Calculated properties

1T-titanium(IV) sulfide (space group P-3m1, #164), (0001)-plane biaxial strain: +2%, cell clamped out of plane by r2SCAN+rVV10 -> lowest zone-center optical phonon frequency (negative if imaginary) 122.7 cm^-1
BaSrRu2O6 (space group Amm2, #38), +1% strain applied along the [100] axis by DFT-PBE -> DOS within ~0.2 eV of EF 0.629 states/eV per atom, spin polarisation in the vicinity of the Fermi level -7.41 %, largest local spin magnetic moment μ_spin 0.228 Bohr magnetons, elastic strain energy 1.026 meV/atom, longitudinal stress in uniaxial tension (+) or compression (−) 2.438 GPa
SrCoOTe (space group Cmcm, #63) by DFT-PBEsol -> density ρ 5.814 g cm⁻³, mean distance to the closest neighbouring atom 2.228 Å, lattice parameter a 4.526 Å, lattice constant b 19.57 Å, lattice constant c 3.744 Å, average first-shell bond length around the Co site 1.896 Å
Ge5SiN8 (space group F-43m), +4.5% uniaxial strain along [111], other dimensions held by PET-OMat-S (machine-learned potential) -> elastic strain energy 30.59 meV/atom, longitudinal stress in uniaxial tension (+) or compression (−) 20.94 GPa
CsFeS2O8 (space group P-3m1, #164) by DFT-r2SCAN -> total magnetic moment per atom 0.00 μB per atom
lead indium niobate (space group Amm2, #38) by revPBE (remark: doubtful: it includes the strain energy of another functional's geometry) -> formation energy per atom -1.63 eV atom⁻¹
Ag2NiGe2O6 (space group Fdd2, #43) by PBE+U -> formation energy per atom -1.41 eV atom⁻¹
wurtzite AlN (space group P63mc), -1.5% biaxial strain in the (0001) plane, other dimensions held by MEAM (force field) (remark: without LO-TO splitting) -> highest phonon wavenumber at q = 0 (without LO–TO splitting) 856 cm^-1; vs experimental value: AlN (F-43m): highest zone-centre phonon 646 cm⁻¹ (film, infrared spectroscopic ellipsometry)